CuRuAl₁₂ (space group R3̄) was studied in r2SCAN, where its volume equals 15.1 Å³ per atom.
Na₂ZnBr₄ (space group Cmmm) was studied in HSE06, where its longest distance from Br to its first shell of neighbours equals 2.951 Å.
Within HSE06, discandium trisulfide (Sc₂S₃) (space group Fddd) (+2.4% biaxial strain parallel to (001)) is found to have a longest distance from Sc to its first shell of neighbours of 2.669 Å and a strain normal to the (001) plane of -1.118 %.
Within GFN1-xTB (tight binding), ZrSi3C4 (space group Amm2) (on the lattice of TiSi3C4) is found to have a shear modulus (Hill average) of 61.90 GPa, a Young's modulus (Hill average) of 172.1 GPa, a Poisson's ratio (Hill average) of 0.390, a longitudinal speed of sound in a polycrystal of 9.152 km/s and a transverse speed of sound in a polycrystal of 3.886 km/s.
YCu₄Al₂ (space group I4/mmm) (-2.4% biaxial strain parallel to (001)) was studied in r2SCAN, where its strain normal to the (001) plane equals 1.089 %.
Within PBEsol, BaSrCrSnO6 (space group F-43m) is found to have a net magnetic moment of 0.20 μB per atom.
Within MS0, CsRbBr₂I₄ (space group R3̄m) is found to have a hole mass (harmonic mean over directions) of 1.580 m_e.
Within PBEsol+SOC, Ru₃Ge (space group Fm3̄m) is found to have a density of states within about 0.2 eV of the Fermi level of 1.403 states/eV per atom, a largest spin moment on one atom of 0.917 μB and a largest orbital moment on one atom, in size of 0.046 μB.
Within PET-OMat-S (machine-learned potential), TiCoSn (space group P6̄2m) is found to have a shear modulus (Hill average) of 56.92 GPa, a Young's modulus (Hill average) of 150.6 GPa, an elastic constant C11 of 211.8 GPa, an elastic constant C12 of 133.8 GPa, an elastic constant C13 of 104.5 GPa and an elastic constant C33 of 179.6 GPa.
Within PBEsol, Hf₅Mn₄Fe (space group P4/mmm) is found to have a bulk modulus of 171 GPa.
Within PBEsol, YAlCO (space group R3̄m) (under uniaxial strain of -2.4% in the [112̄0] direction) is found to have a computed smallest direct gap of 0.997 eV.
Hf₅Mn₄Cu (space group P4/mmm) (+2.4% [110] uniaxial strain, lateral dimensions fixed) was studied in PBEsol+DMFT, where its computed band gap equals 0.00 eV.
W₂SeTe₃ (space group Pm) ((001)-plane biaxial strain: +2.25%, cell clamped out of plane) was studied in rev-vdW-DF2, where its density of states within about 0.2 eV of the Fermi level equals 0.238 states/eV per atom, its energy relative to the unstrained cell equals 13.56 meV/atom and its mean in-plane stress, positive in tension equals 3.861 GPa.
Within CHGNet 0.3.0 (machine-learned potential), Mg2AlSi2 (space group Immm) is found to have a volume of 18.7 Å³ per atom.
Within vdW-DF, Ti₃Ru (space group Fm3̄m) is found to have a density of states within about 0.2 eV of the Fermi level of 1.310 states/eV per atom, a mean Fermi velocity of 3.038 10⁵ m/s, a spin polarisation near the Fermi level of -16.63 % and a largest spin moment on one atom of 1.256 μB.
CuAu5Ga2Bi2 (space group P3m1) was studied in PET-OMat-S (machine-learned potential), where its bulk modulus equals 60 GPa.
Within PBEsol, Pb₃GeSe₄ (space group I4/mmm) is found to have a formation energy of -0.42 eV per atom.
HfIrAg (space group Cmcm) (in the HfIrCu lattice) was studied in PBEsol, where its bulk modulus equals 273 GPa.
zinc monosulfide (ZnS) (space group P3m1) (-2.4% biaxial strain parallel to (112̄0)) was studied in r2SCAN, where its volume equals 19.0 Å³ per atom. As measured, unstrained ZnS (16-layer polytype, P63mc) has a volume of 19.78 Å³/atom (diffraction).
Within r2SCAN, Cs₂RbBiF₆ (space group Fm3̄m) is found to have a computed band gap of 5.25 eV.
Ga₅InP₄Sb₂ (space group P3m1) was studied in MS1, where its volume equals 24.2 Å³ per atom.
Within LDA, GeGaSbSe (space group P3m1) is found to have a volume of 25.4 Å³ per atom.
ZrRuSi (space group P6̄2m) (under uniaxial strain of +4.5% in the [112̄0] direction) was studied in r2SCAN (remark: doubtful: the k-mesh, or the interpolation on it, may be too coarse), where its reflectance at 589 nm equals 52.90 %, its refractive index at 589 nm equals 4.159 and its extinction coefficient at 589 nm equals 2.951.
Within PBEsol+D3(BJ), Ga3B2SbN3As3 (space group P31m) (at 1.5 GPa) is found to have a density of states within about 0.4 eV of the Fermi level of 0.214 states/eV per atom.
Gd₂TaNbO₈ (space group P2) was studied in PBEsol+SOC, where its net magnetic moment equals 1.16 μB per atom.
Within PBEsol, PbTaO₃ (space group Pm3̄m) is found to have a density of states within about 0.4 eV of the Fermi level of 0.386 states/eV per atom.
MgBi₂O₆ (space group P3̄1m) was studied in PBEsol+D3, where its elastic constant C44 equals 51.32 GPa, its Poisson's ratio (Hill average) equals 0.312, its longitudinal speed of sound in a polycrystal equals 4.708 km/s, its transverse speed of sound in a polycrystal equals 2.459 km/s and its elastic Debye temperature equals 349.0 K.
GeZrF₆ (space group Cmme) was studied in r2SCAN, where its onset of strong absorption (10 per μm) equals 5.754 eV, its reflectance at 589 nm equals 7.019 %, its refractive index at 589 nm equals 1.721, its extinction coefficient at 589 nm equals 0.000, its refractive index at 193 nm equals 2.388 and its extinction coefficient at 193 nm equals 1.148.
SnSi₈C (space group R3m) (pressurized to 6 GPa) was studied in MACE-MPA-0 (machine-learned potential), where its volume equals 18.5 Å³ per atom.
YMnRh₂ (space group P4/mmm) was studied in PBEsol (remark: without LO-TO splitting), where its highest zone-center phonon frequency equals 226 cm⁻¹.
Within PBEsol, Hf2Mo (space group C2/m) is found to have a density of states within about 0.2 eV of the Fermi level of 0.912 states/eV per atom, a shear modulus (Hill average) of 65.33 GPa, a Young's modulus (Hill average) of 170.0 GPa, a Poisson's ratio (Hill average) of 0.301, a longitudinal speed of sound in a polycrystal of 4.174 km/s and a transverse speed of sound in a polycrystal of 2.228 km/s.
Al₃B₃P₄As₂ (space group P3m1) was studied in HISS, where its computed band gap equals 1.16 eV.